Simulation summary

Formula	Symmetry	Method	Remark	Enthalpy of formation [eV per atom]	observed
CaGa2	P63/mmc	DFT-PBE	-	-0.51	formation enthalpy = -116 kJ/mol (give or take 0.05, at 298 K, by liquid-gallium solution calorimetry)
Mg10ZnCdO12	P-1	PBE+D3	doubtful: it includes the strain energy of another functional's geometry	-2.42	-
RuCoAl2	P4/mmm	DFT-PBE	doubtful: it includes the strain energy of another functional's geometry	-0.61	-
TiOCl	Pmmn	rVV10	-	-2.50	formation enthalpy = -2.6 eV/atom (298 K)
tetragonal WSi2	I4/mmm	PET-OMAD-S (machine-learned potential)	-	-0.44	formation enthalpy = -92.9 kJ/mol (tetragonal)
ScNi6C2S2	Pm	DFT-PBE	doubtful: it includes the strain energy of another functional's geometry	-0.21	-
ZnAl2O4 spinel	Fd-3m	DFT-PBEsol	-	-2.74	formation enthalpy = -493.6 kcal/mol (gahnite, 298 K)
Fe3Pt2Ni3	P-4m2	DFT-PBE	-	-0.15	-